How well do first-principles methods describe arsenopyrite-type RhSb2?

Volume. In the lab it is 21.58 Å³/atom (diffraction). Calculations give 22.19 Å³/atom with optB86b-vdW, 21.17 Å³/atom with N12, 22.58 Å³/atom with PBE, 22.54 Å³/atom with PET-OMat-S (machine-learned potential), 21.64 Å³/atom with PBEsol, 21.72 Å³/atom with PET-OMat-S+D3(BJ) (machine-learned potential), 22.23 Å³/atom with PET-MAD-S 1.6 (machine-learned potential), 22.29 Å³/atom with rev-vdW-DF2, 21.9 Å³/atom with r²SCAN+rVV10 and 22.17 Å³/atom with r2SCAN.

Density. In the lab it is 9 g/cm³ (X-ray), 8.89 g/cm³ (X-ray density) and 8.867 g/cm³ (arsenopyrite, 298 K). Calculations give 8.6 g/cm³ with rev-vdW-DF2, 8.85 g/cm³ with PBEsol, 8.49 g/cm³ with PBE, 8.64 g/cm³ with optB86b-vdW, 8.65 g/cm³ with r2SCAN and 8.73 g/cm³ with r²SCAN+rVV10.